Simulation summary

TlCdLa (space group No. 186) by GGA-PBE => computed band gap 0.00 eV
Li2Ge2Se5 (space group No. 36) by HSE => computed band gap 2.59 eV
GaRa2SbO6 (space group No. 225) by r²SCAN => computed band gap 0.65 eV
LuHSe (space group No. 194) by HSEsol => computed band gap 2.60 eV
Bi2Ca2Ba (space group No. 164) by GGA-PBE => computed band gap 1.13 eV
Cu2RbI3 (space group No. 63) by rev-vdW-DF2 => computed band gap 2.07 eV
Ir9Ca2B6 (space group No. 166) by GGA-PBE => computed band gap 0.00 eV
ZrCu2Tl2S4 (space group No. 132) by HSE => computed band gap 1.97 eV
Mg3YAs3 (space group No. 160) by HSE => computed band gap 1.24 eV
NbCsS3 (space group No. 36) by GW (G0W0 from r2SCAN) => computed band gap 1.51 eV
La2S3 (space group No. 36) by HSE => computed band gap 1.60 eV [expt.: La2S3 (phase not stated): band gap 2.8 eV]
VZrCsF7 (space group No. 63) by r2SCAN+U => computed band gap 2.47 eV
elpasolite TiNaK2F6 by r²SCAN => computed band gap 0.90 eV
Al2CdSe4 (space group No. 227) by HSE => computed band gap 2.39 eV [expt.: Al2CdSe4 (I-4): band gap 3.08 eV (13 K, optical energy gap)]
Be3CrSc2 (space group No. 166) by r²SCAN => computed band gap 0.00 eV
AgCuB2Se4 (space group I-4) by HSEsol => computed band gap 2.52 eV